When SmNi4Sn2 (I4/mcm) is calculated with MACE-MPA-0 (machine-learned potential), the cell volume per atom is 17 Å3/atom.

When TiNiGe2 (titanium nickel germanide) (No. 129) is calculated with DFT (PBEsol), the cell volume per atom is 14 Å3/atom.

When ordered Cs0.2Rb0.8Br (No. 139) is calculated with DFT (PBEsol), the cell volume per atom is 42 Å3/atom.

When HfFeGe (hafnium iron germanide) (No. 139) is calculated with SevenNet-0 (machine-learned potential), the cell volume per atom is 16 Å3/atom.

We ran DFT (PBEsol) on Hf2LaO14Y3Zr2 (No. 12) and found that its cell volume per atom is 13 Å3/atom.

When Al3CoHf2Ni2Zr (No. 38) is calculated with DFT (PBEsol), the cell volume per atom is 15 Å3/atom.

We ran r2SCAN meta-GGA on Ti2V10Cr3Mo intermetallic (No. 47) and found that its cell volume per atom is 13 Å3/atom.

Measurements on Sr3Ti2O7 (I4/mmm) find a volume of 12.92 Å³/atom (diffraction). We ran SevenNet-0 (machine-learned potential) on Ruddlesden–Popper Sr3Ti2O7 (I4/mmm) and found that its cell volume per atom is 13 Å3/atom.

When PdPt5CoAl2 (Fmm2) is calculated with EAM (force field), the cell volume per atom is 15 Å3/atom.

We ran DFT (PBEsol) on Mg2Mn2Te3Se (Fmm2) (remark: not the ground state) and found that its cell volume per atom is 30 Å3/atom.

When BaPdAg2In4 intermetallic (No. 166) is calculated with r2SCAN meta-GGA, the cell volume per atom is 25 Å3/atom.

When Mg4ZnGa intermetallic (No. 123) is calculated with r²SCAN+rVV10, the cell volume per atom is 19 Å3/atom.

We ran HSE06 hybrid DFT on Fe13Co2Ir intermetallic (No. 123) and found that its cell volume per atom is 12 Å3/atom.

We ran r²SCAN+rVV10 on CaRh2Ge2 (I4/mmm) and found that its cell volume per atom is 18 Å3/atom.

When ordered YCd0.5Mg0.5AsO (No. 115) is calculated with r²SCAN+D3(BJ)-ATM, the cell volume per atom is 18 Å3/atom.

As measured, LaAs2 (Cc) has a volume of 24.90 Å³/atom (295 K, diffraction). When lanthanum diarsenide (LaAs2) (No. 14) is calculated with HSE06 hybrid DFT, the cell volume per atom is 25 Å3/atom.

When Ta4Mo2C5 (tantalum molybdenum carbide) (No. 5) is calculated with PET-MAD-S 1.6 (machine-learned potential), the cell volume per atom is 12 Å3/atom.

We ran PET-OMat-S (machine-learned potential) on ordered Y2HfAs0.5P2.5 (No. 12) and found that its cell volume per atom is 21 Å3/atom.

We ran DFT (PBEsol) on Sr3CaPt2Pd intermetallic (No. 160) and found that its cell volume per atom is 26 Å3/atom.

When Ba5Se3STe (Cm) is calculated with r2SCAN meta-GGA, the cell volume per atom is 37 Å3/atom.

We ran r2SCAN meta-GGA on Cs2N3Br (P4/mbm) and found that its cell volume per atom is 28 Å3/atom.

When SrPt2In2 intermetallic (No. 12) is calculated with DFT (PBEsol), the cell volume per atom is 23 Å3/atom.

In experiments on La2Sb (I4/mmm), the volume is 32.32 Å³/atom (diffraction). We ran r2SCAN meta-GGA on La2Sb (Pnma) and found that its cell volume per atom is 32 Å3/atom.

We ran r2SCAN meta-GGA on CsCaBr3 (Cmcm) and found that its cell volume per atom is 36 Å3/atom.

When Co2PtNi2 (C2/m) is calculated with EAM (force field), the cell volume per atom is 11 Å3/atom.

We ran MACE-MPA-0 (machine-learned potential) on Ga6P5Sb (No. 8) and found that its cell volume per atom is 22 Å3/atom.

When hafnium molybdate (HfMo2O8) (No. 31) is calculated with SevenNet-0+D3(BJ) (machine-learned potential), the cell volume per atom is 18 Å3/atom.

When LaCuNiGe2 (lanthanum copper nickel germanide) (No. 119) is calculated with PET-OMat-S (machine-learned potential), the cell volume per atom is 18 Å3/atom.

When ordered HfSe1.25S0.75 (No. 6) is calculated with optB88-vdW, the cell volume per atom is 25 Å3/atom.

When Nb5In2 intermetallic (No. 12) is calculated with r2SCAN meta-GGA, the cell volume per atom is 19 Å3/atom.

When LaAl2Ge2 (P-3m1) is measured, the volume is 22.43 Å³/atom (diffraction). We ran DFT-LDA on LaAl2Ge2 (lanthanum aluminum germanide) (No. 164) and found that its cell volume per atom is 21 Å3/atom.

We ran DFT (PBEsol) on ordered Zr0.5Ti1.5WSi2 (No. 38) and found that its cell volume per atom is 15 Å3/atom.